First-principles data

Q: What does DFT (r2SCAN) give for substitutional germanium on the silicon site in tetragonal WMn2Si [P4/mmm] (site fraction 1/8)?
A: The lattice parameter along the a axis is 4.035 Å, the unit cell dimension c is 2.951 Å, the mean dopant-site bond length (CN = 8) is 2.522 Å and the atomic volume change ΔΩ/Ω_0 is 0.546 %.

As measured, Bi2SiO5 (Cmc21) has a = 15.19, c = 5.314 Å (on the paper's own axes).
Task: estimate the hybrid DFT (HSE06) result for orthorhombic bismuth metasilicate [Cmc2_1].
Answer: lattice parameter along the a axis 15.31 Å, b lattice parameter 5.488 Å and unit cell dimension c 5.361 Å

Q: What does DFT (r2SCAN) give for Al substituting for Si in Ba2Ga3Si [P-6m2] (1 in 4)?
A: The lattice parameter along the a axis is 4.352 Å, the unit cell dimension c is 10.33 Å, the mean dopant-site bond length (CN = 3) is 2.521 Å and the atomic volume change ΔΩ/Ω_0 is 1.419 %.

Task: estimate the r2SCAN+D3(BJ) result for monoclinic Mo3S2Se3Te [Cm].
Answer: lattice parameter along the a axis 17.08 Å, b lattice parameter 3.297 Å, unit cell dimension c 6.787 Å, density 6.478 g/cm^3, average nearest-neighbour interatomic distance 2.478 Å and conventional unit cell angle β 106.1 degrees

Q: What does r2SCAN+D3(BJ) give for substitutional gallium on the antimony site in tellurantimony (antimony(III) telluride) (site fraction 1/14)?
A: The lattice parameter along the a axis is 4.256 Å, the unit cell dimension c is 30.89 Å, the mean dopant-site bond length (CN = 6) is 2.917 Å and the atomic volume change ΔΩ/Ω_0 is -1.246 %.

Q: What does DFT-PBEsol give for NiAs-type magnesium telluride?
A: The lattice parameter along the a axis is 4.179 Å and the unit cell dimension c is 6.814 Å.

Task: estimate the hybrid DFT (HSE06) result for monoclinic Ag2HgSiOTe3 [Cm].
Answer: lattice parameter along the a axis 9.393 Å, b lattice parameter 8.569 Å, unit cell dimension c 7.160 Å, density 6.080 g/cm^3, average nearest-neighbour interatomic distance 2.292 Å and conventional unit cell angle β 126.9 degrees

Task: estimate the DFT (r2SCAN) result for Sn3Ge2Si7 [Cm].
Answer: lattice parameter along the a axis 13.42 Å, b lattice parameter 4.047 Å and unit cell dimension c 11.57 Å